Simulation summary

At the MACE-MPA-0 (machine-learned potential) level, Ni6Te3Se in R3 (remark: without LO-TO splitting) shows a top zone-centre optical mode of 229 cm⁻¹.
According to HSE06, chalcopyrite silver thiogallate in I-42d (+2.4% uniaxial strain along [110], other dimensions held) (remark: without LO-TO splitting) has a top zone-centre optical mode of 353 cm⁻¹. In experiments on unstrained AgGaS2 (I-42d), the highest zone-centre phonon is 368.3 cm⁻¹ (E(TO) mode).
According to HISS, C15 TaV2 (-1.6% biaxial strain in the (111) plane) (remark: without LO-TO splitting) has a top zone-centre optical mode of 319 cm⁻¹.
According to r²SCAN, Ca6HfS8 in Fm-3m (remark: without LO-TO splitting) has a top zone-centre optical mode of 309 cm⁻¹.